Simulation summary

Compound & Space group & Case & Theory & Remark & Result & experiment \\
\hline
NaLuAg8Sb4 & C2/m, No. 12 & - & PET-OMAD-S (machine-learned potential) & - & volume 20.7 Å³/atom & - \\
Ti3Mo3Co7 & R3m, No. 160 & - & PBEsol & - & volume 12.3 Å³/atom & - \\
InGa2Sb3As2P4 & P1, No. 1 & cell parameters taken from InGa2Al3As2P4 & PBEsol & - & theoretical band gap 0.00 eV & - \\
cubic SrVO3 & - & FM ordering & PBE & - & density of states within about 0.4 eV of the Fermi level 0.346 states/eV per atom; spin polarisation near the Fermi level 17.44 % & - \\
EuRhTl & Pnma, No. 62 & - & PBE+U & - & largest spin moment on one atom 6.730 μB & - \\
Fe5Co2Pd2Ni & Amm2, No. 38 & +1% [100] uniaxial strain & MACE-MPA-0 (machine-learned potential) & - & energy relative to the unstrained cell 0.344 meV/atom; uniaxial stress, positive in tension 0.855 GPa & - \\
CsKH6GeO6 & R3, No. 146 & - & PBE & - & formation energy -1.30 eV/atom & - \\
CaYSbS & P4/mmm & - & LDA & - & density of states within about 0.2 eV of the Fermi level 0.054 states/eV per atom & - \\
rock-salt TiC & - & +2% isotropic strain within the (111) plane & PET-OMat-S (machine-learned potential) & - & energy relative to the unstrained cell 11.80 meV/atom; mean in-plane stress, positive in tension 9.129 GPa & - \\
La2MnAlO6 & P4/mmm, No. 123 & under 4 GPa & PBE & - & volume 11.4 Å³/atom & - \\
ordered Ge0.25Si0.75 & P-4m2, No. 115 & - & GFN1-xTB (tight binding) & - & shear modulus (Hill average) 42.54 GPa; Young's modulus (Hill average) 108.6 GPa; elastic constant C11 143.8 GPa; elastic constant C12 38.56 GPa; elastic constant C13 60.26 GPa; elastic constant C33 123.0 GPa & - \\
ZrMo5N6 & C2/m, No. 12 & +1.6% biaxial strain parallel to (001), zero out-of-plane strain & PET-OMAD-S (machine-learned potential) & - & energy relative to the unstrained cell 10.76 meV/atom; mean in-plane stress, positive in tension 10.19 GPa & - \\
CoCuSn2 & P-3m1, No. 164 & -1% isotropic strain within the (11-20) plane & r2SCAN & - & density of states within about 0.2 eV of the Fermi level 0.592 states/eV per atom; mean Fermi velocity 5.854 10⁵ m/s; energy relative to the unstrained cell 1.834 meV/atom; mean in-plane stress, positive in tension -1.586 GPa & - \\
Al2CO & P-6m2, No. 187 & - & SevenNet-0+D3(BJ) (machine-learned potential) & - & volume 10.4 Å³/atom & - \\
β-Si3N4 & - & +1.6% biaxial strain parallel to (0001), zero out-of-plane strain & PET-OMAD-S (machine-learned potential) & - & energy relative to the unstrained cell 9.481 meV/atom; mean in-plane stress, positive in tension 8.768 GPa & - \\
L21 CrMn2Al & Fm-3m, No. 225 & - & LDA & - & density of states within about 0.2 eV of the Fermi level 0.832 states/eV per atom; mean Fermi velocity 2.397 10⁵ m/s; spin polarisation near the Fermi level -40.40 %; largest spin moment on one atom 0.676 μB & - \\
ZnSiPBi & R3m, No. 160 & under 1.5 GPa & PBE & - & change in volume -2.937 % & - \\
ordered Ga0.5Al0.5As0.5Sb0.5 & R3m, No. 160 & - & PET-OMAD-S (machine-learned potential) & - & formation energy -0.23 eV/atom & - \\
HfTa3C4 & Pm-3m, No. 221 & - & LDA & - & density of states within about 0.2 eV of the Fermi level 0.288 states/eV per atom & - \\
cubic NbN & - & - & PBE & - & density of states within about 0.2 eV of the Fermi level 0.504 states/eV per atom; mean Fermi velocity 8.103 10⁵ m/s & - \\
MnFePtNi & P4mm, No. 99 & - & r2SCAN & - & density 11.47 g/cm³; mean distance to the nearest neighbour 2.551 Å; lattice constant a 2.767 Å; lattice constant c 6.897 Å; mean distance from the Pt site to its 12 nearest neighbours 2.716 Å & - \\
In2GaAs3 & P3m1, No. 156 & - & PBEsol & - & shear modulus (Hill average) 29.76 GPa; Young's modulus (Hill average) 76.38 GPa; elastic constant C11 102.3 GPa; elastic constant C12 38.58 GPa; elastic constant C13 33.03 GPa; elastic constant C33 115.2 GPa & - \\
Rb3B2V3O12 & P31m, No. 157 & - & PBE+U & - & theoretical gap between filled and empty bands at the mesh's k-points, which can be wider than the band gap (0 if under 0.1 eV) 1.78 eV & - \\
α-CsPbBr3 & - & -0.75% isotropic strain within the (001) plane & LDA & - & volume 38.2 Å³/atom & unstrained CsPbBr3 (Pm-3m): volume = 40.45 Å³/atom (diffraction) \\
ordered Hf0.5Zr0.5MoO4 & C222, No. 21 & - & PBE & - & formation energy -2.57 eV/atom & - \\
cubic perovskite CaHfO3 & - & - & PBE & - & theoretical smallest direct gap 4.051 eV & - \\
YGa2AlO6 & Cm & - & PBEsol & - & density 5.063 g/cm³; mean distance to the nearest neighbour 1.892 Å; lattice constant a 12.44 Å; lattice constant b 3.165 Å; lattice constant c 5.986 Å; β of the conventional cell 102.1 ° & - \\
ordered SnS0.5Se1.5 & - & atomically thin sheet, cell parameters taken from W2SSe3 & r2SCAN & doubtful: a control may not isolate what it is meant to, or may not be quite as described & work function 6.01 eV & - \\
LuInGa2O6 & P-3m1, No. 164 & -3% biaxial strain parallel to (0001), zero out-of-plane strain & PBE+D3 & - & energy relative to the unstrained cell 28.55 meV/atom; mean in-plane stress, positive in tension -13.63 GPa & - \\
BN & - & atomically thin sheet, biaxial strain ε_∥ = +0.75% & MS2 & - & ionization energy 5.92 eV & - \\
Sn3SeTe2 & P-3m1, No. 164 & cell parameters taken from Ge3SeTe2 & MS2 & - & theoretical band gap 0.00 eV & - \\
rutile-type MnF2 & - & - & PET-OMat-S (machine-learned potential) & - & volume 13.8 Å³/atom & volume = 13.11 Å³/atom (diffraction) \\